Calculated properties

PBEsol gives the (110) surface of Li2PdIn (space group F-43m) (6.7 Å film) a mean NN distance of 2.638 Å, a distance between the top and bottom atomic planes of the slab of 4.606 Å and a minimum distance between any two atoms of 2.507 Å.

HSE06 gives a (100) slab of hafnium silicate (space group P-42<sub>1</sub>m) (6.7 Å thick film) a theoretical band gap of 5.14 eV. As measured, bulk HfSiO4 (amorphous) has a band gap of 6.0 eV.

PET-OMAD-S+D3(BJ) (machine-learned potential) predicts that ordered InTe<sub>0.5</sub>Se<sub>0.5</sub> (space group R3m) has a formation energy per atom of -0.30 eV per atom.

r²SCAN predicts that NiPtCoRu (space group P4mm) has a theoretical band gap of 0.00 eV.

MACE-MPA-0 (machine-learned potential) gives a (100) slab of B31 rhodium germanide (11.3 Å thick film) a γ<sub>surf</sub> of 1.64 J/m².

revPBE predicts that dinickel germanide (space group P6<sub>3</sub>/mmc) has a density of states N(E) averaged over approximately E<sub>F</sub> ± 0.2 eV of 0.669 states/eV per atom.

PBEsol+U gives a (100) slab of titanium orthosilicate (space group Cmmm) (9.4 Å thick film) a theoretical minimum direct band gap of 1.113 eV.

PBEsol gives AlGaPAs (space group P3m1) an average volume per atom of 21.5 Å³ per atom.

LDA predicts that AlRe<sub>2</sub>B<sub>2</sub> (space group Cmmm) has a length of lattice vector a of 3.023 Å, a b-axis lattice constant of 11.50 Å, a length of lattice vector c of 3.002 Å, a theoretical density of 13.39 g/cm^3, a mean NN distance of 2.109 Å and a minimum distance between any two atoms of 1.817 Å.

PBE predicts that a (010) slab of MoHfP<sub>2</sub> (space group Imm2) (3.4 Å thick film) has a mean NN distance of 2.437 Å, a distance between the top and bottom atomic planes of the slab of 4.826 Å and a minimum distance between any two atoms of 2.408 Å.

PBE0+D3(BJ)-ATM gives BiSbTe<sub>3</sub> (space group R3m) a theoretical band gap of 0.88 eV.

WC predicts that a (100) film of TiSi2 (about 7 Å thick, with Hf for the outermost Ti) has a density of states N(E) averaged over approximately E<sub>F</sub> ± 0.2 eV of 0.660 states/eV per atom.

vdW-DF2 predicts that ferroelectric lithium tantalate (space group R3c) has an average volume per atom of 11.3 Å³ per atom. As measured, it has a volume of 10.56 Å³/atom (diffraction).

LAK predicts that substitutional In on the Fe site (site 2 of 3) in Fe<sub>5</sub>MnSe<sub>6</sub> (space group P-3m1) (20% In doping) has a density of states N(E) averaged over approximately E<sub>F</sub> ± 0.4 eV of 0.488 states/eV per atom, a spin polarisation near the Fermi level of -35.31 %, a net spin magnetization integrated over the cell of 9.225 μB and a largest atomic spin magnetic moment of 3.916 μB.

r²SCAN gives SnGeO4 (space group Pmmm) an average volume per atom of 10.8 Å³ per atom.

LDA gives a (10-10) film of zinc sulfide (~10 Å thick, outermost S replaced by Se) a theoretical minimum direct band gap of 1.639 eV.

r²SCAN predicts that the (110) surface of VPtNi (space group Pmmm) (8.5 Å film) has a density of states N(E) averaged over approximately E<sub>F</sub> ± 0.2 eV of 1.062 states/eV per atom.

LDA predicts that the (100) surface of RhAuPb4 (space group I422) (14.2 Å film) has a theoretical band gap of 0.00 eV.

mBJ gives Ge substituting for Ga in AlGaN2 (space group R-3m) (12.5% Ge) a theoretical maximum bandgap in the neighbourhood of the Fermi energy of 2.319 eV and a theoretical HOMO-LUMO gap of 0.000 eV.

r²SCAN predicts that Al<sub>3</sub>PSbAs (space group Cm) has a direction-averaged hole mass m<sub>h</sub> (harmonic mean) of 0.273 m0 and an energy of mixing ΔE<sub>mix</sub> (reference states: Al<sub>3</sub>PAs<sub>2</sub> and Al<sub>3</sub>PSb<sub>2</sub>, both in space group Cm) of 24.99 meV per atom.

PBE gives a (001) slab of ordered Hf<sub>0.5</sub>Ti<sub>0.5</sub>N (space group Pmmn) (10.5 Å thick film) a γ<sub>surf</sub> of 2.30 J/m².

PBEsol predicts that ordered Ge<sub>0.875</sub>Si<sub>0.125</sub> (space group Pmn2<sub>1</sub>) has a length of lattice vector a of 3.981 Å, a b-axis lattice constant of 13.09 Å and a length of lattice vector c of 6.871 Å.

PBEsol gives substitutional vanadium on the Se site in trigonal NaK<sub>3</sub>Se<sub>2</sub>O<sub>8</sub> (on 1 of 6 sublattice sites) a ΔE<sub>sub</sub> of -3.54 eV.

PBEsol gives a neutral Ge vacancy in C54 TiGe2 (space group Fddd) (36-atom cell) a density of states N(E) averaged over approximately E<sub>F</sub> ± 0.4 eV of 0.478 states/eV per atom.

PBE+D3(BJ) gives Sb substituting for S (site 3 of 4) in NbW3S8 (space group P-6m2) (1 in 24) a ΔE<sub>sub</sub> of 2.82 eV.

HSE06@PBE predicts that K2NiF4-type barium orthoplumbate (remark: doubtful: the step to a band edge, which was taken from another method's bands, may not hold here) has a theoretical band gap of 2.55 eV. As measured, it has a band gap of 1.45 eV (powder, diffuse reflectance).

HSE06 predicts that substitutional Bi on the Se site (next to 1 Mo and 2 W) in a sheet of MoWS<sub>2</sub>Se<sub>2</sub> (on 1 of 12 sublattice sites) (remark: doubtful) has an ionization potential (IP) of 6.18 eV.

PBE predicts that a (010) slab of PdPtSi<sub>2</sub> (space group P2<sub>1</sub>/m) (5.4 Å thick film) has a γ<sub>surf</sub> of 1.35 J/m².

WC predicts that substitutional Te on the As site (site 4 of 5) in AlGa<sub>5</sub>PAs<sub>5</sub> (space group P3m1) (20% Te doping) (remark: doubtful) has a net spin magnetization integrated over the cell of 0.001 μB and a largest atomic spin magnetic moment of 0.000 μB.

PBEsol gives substitutional Ga on the Ge site in ordered PtGe<sub>0.5</sub>Si<sub>0.5</sub> (space group Pmn2<sub>1</sub>) (on 1 of 8 sublattice sites) a length of lattice vector a of 3.609 Å, a b-axis lattice constant of 5.709 Å, a length of lattice vector c of 6.012 Å, a mean dopant-site bond length (CN = 8) of 2.674 Å and a change in average atomic volume of -0.345 %.

LDA predicts that Al<sub>8</sub>Y<sub>3</sub>La (space group P-4m2) has a density of states N(E) averaged over approximately E<sub>F</sub> ± 0.4 eV of 0.538 states/eV per atom.

PBE+D3(BJ) predicts that a sheet of ReWS<sub>2</sub>Te<sub>2</sub> (space group Pm) (layer number N = 1) has a mean NN distance of 2.494 Å, a vertical height h between the lowest and highest atoms of 3.946 Å, a length of lattice vector a of 3.249 Å and a b-axis lattice constant of 5.708 Å.